DFT results

Ni2Zn3Si (space group Fd-3m) by PBE -> volume 12.8 Å³ per atom
InGaCdO₄ (space group #160) by PBEsol -> volume 12.7 Å³ per atom
GeSb₂Se₂Te₂ (space group #44) by PBEsol -> volume 29.7 Å³ per atom
cubic LaFeO₃ by SevenNet-0 (machine-learned potential) -> volume 12.4 Å³ per atom; vs lab value: LaFeO3 (Pnma): volume 12.14 Å³/atom (275 K, diffraction)